Computed values

Formula; Symmetry; Case; Functional; Remark; Result; measured
PbCl2; -; two-dimensional crystal, uniaxial strain ε_xx = -0.5%, x ∥ shortest lattice vector; RPBE; -; "energy relative to the unstrained cell 0.176 meV/atom; uniaxial stress, positive in tension -0.087 N/m"; -
Mo4S7Se; P3m1, #156; (0001)-plane biaxial strain: -1.5%; GFN1-xTB (tight binding); doubtful: it relaxed to a cell whose proportions differ from the given one's by over 8%; "hole mass (harmonic mean over directions) 1.111 m_e; energy relative to the unstrained cell 4.721 meV/atom; mean in-plane stress, positive in tension -2.857 GPa"; -
Te2MoO9; Cmmm, #65; -; GGA-PBEsol; -; electron effective mass 0.36 m_e; -
CsNaH2; R-3m; -; GGA-PBEsol; without LO-TO splitting; highest zone-center phonon 793 cm-1; -
Sn3Si3C2; P3m1; -; LDA; -; volume 21.0 Å³/atom; -
ScYO3; P3m1; -; GGA-PBEsol; -; computed band gap 3.55 eV; ScYO3 (phase not stated): band gap 5.8 eV (film, co-sputtered on Ge)
Ga3Al3N3As2P; P31m, #157; -3.6% (0001) biaxial strain, out-of-plane dimension fixed; WC; -; density of states within about 0.4 eV of the Fermi level 0.140 states/eV per atom; -
Hg2Ga2SSe3; P3m1, #156; in the In2Ga2SSe3 lattice; PBE+D4; -; density of states within about 0.2 eV of the Fermi level 0.570 states/eV per atom; -
trirutile MgTa2O6; -; +1.2% uniaxial deformation along [001]; GGA-PBEsol; -; volume 11.5 Å³/atom; unstrained MgTa2O6 (P42/mnm): volume 11.38 Å³/atom (diffraction)
NaLuVO4; I4mm, #107; -; PET-OMat-S (machine-learned potential); without LO-TO splitting; highest zone-center phonon 677 cm-1; -
PdNi3Ge2Si2; Pm; -; GGA-PBEsol; -; formation energy -0.48 eV/atom; -
NaLi2F3; Immm, #71; pressurized to 4.5 GPa; GGA-PBEsol; -; "lattice constant a 2.885 Å; lattice constant b 4.253 Å; lattice constant c 8.816 Å; density 2.881 g/cm³; mean distance to the nearest neighbour 1.981 Å; shortest distance from Na to its first shell of neighbours 2.127 Å"; -
ZrH2; Fm-3m, #225; in the TiH2 lattice; SevenNet-l3i5 (machine-learned potential); -; "elastic constant C11 426.1 GPa; elastic constant C12 490.1 GPa; elastic constant C44 48.36 GPa"; -
HfCl4; P2/c, #13; -; LDA; doubtful; hole mass (harmonic mean over directions) 1.272 m_e; -
HfPtSe10; -; sheet; LDA; -; work function 5.57 eV; -
MoPF; P-6m2, #187; -; r²SCAN; -; magnetic moment 0.06 μB/atom; -
HfNb2CN2; Imm2; -2.4% uniaxial strain along [010]; GGA-PBEsol; -; "lattice constant a 3.142 Å; lattice constant b 4.296 Å; lattice constant c 9.648 Å; density 10.31 g/cm³; mean distance to the nearest neighbour 2.151 Å; shortest distance from C to its first shell of neighbours 2.151 Å"; -
MnNbBi2; P-3m1, #164; -; GGA-PBE; -; volume 23.7 Å³/atom; -
MoSSe; -; two-dimensional crystal, both in-plane lattice constants changed by +6%; PET-MAD-S 1.6 (machine-learned potential); -; "energy relative to the unstrained cell 89.67 meV/atom; mean in-plane stress, positive in tension 7.316 N/m"; -
YSc2Al2N5; R-3m; -; GGA-PBE; -; "density 4.602 g/cm³; mean distance to the nearest neighbour 2.191 Å; lattice constant a 3.151 Å; lattice constant c 38.13 Å; mean distance from the Al site to its 6 nearest neighbours 2.140 Å"; -
Bi2O2Te; R3m, #160; pressurized to 2 GPa; rev-vdW-DF2; -; "lattice constant a 3.837 Å; lattice constant c 24.30 Å; density 9.287 g/cm³; mean distance to the nearest neighbour 2.561 Å; shortest distance from Te to its first shell of neighbours 2.966 Å; longest distance from Te to its first shell of neighbours 2.966 Å"; -
HfSeTe; P-6m2, #187; -; PET-OMAD-S (machine-learned potential); doubtful: it includes the strain energy of another functional's geometry; formation energy -0.94 eV/atom; -
Bi-IV; -; +1% (001) biaxial strain, out-of-plane dimension fixed; optB88-vdW; -; density of states within about 0.2 eV of the Fermi level 0.523 states/eV per atom; -
InGa2P3; Cmc2_1, #36; -1% uniaxial deformation along [100]; GLLB-SC; -; computed band gap 1.90 eV; -